Crystal & Space group & System & lab value & Method & Result \\
\hline
alpha-Ga & - & +2.4% uniaxial strain along [010] & unstrained Ga (Cmce): volume 19.59 Å³/atom (diffraction) & GGA-PBEsol & volume 19.7 Å³/atom \\
L12 NbCo3 & Pm-3m & - & - & GGA-PBEsol & density of states within about 0.2 eV of the Fermi level 0.986 states/eV per atom; mean Fermi velocity 2.639 10⁵ m/s; shear modulus (Hill average) 148.3 GPa; Young's modulus (Hill average) 374.4 GPa; elastic constant C11 408.8 GPa; elastic constant C12 189.7 GPa \\